First-principles data

Compound  Space group  System  Theory  Result  experiment
β-TeO$_{3}$  -  at 4 GPa  r2SCAN  a 4.856 Å; c lattice constant 13.04 Å; crystal density 6.574 g cm⁻³; mean nearest-neighbour distance 1.906 Å; minimum first-shell coordination distance d$_{min}$ of O 1.906 Å; d$_{max}$ from O to its first coordination shell 1.906 Å  TeO3 (R-3c) at ambient pressure: a = 4.908, c = 13.061 Å (diffraction), density 5.07 g/cm³
TiSnS$_{3}$Se  Pm  -  rVV10  a 5.775 Å; b lattice parameter 3.617 Å; c lattice constant 6.511 Å; crystal density 4.173 g cm⁻³; mean nearest-neighbour distance 2.526 Å; conventional unit cell angle β 91.00 °  -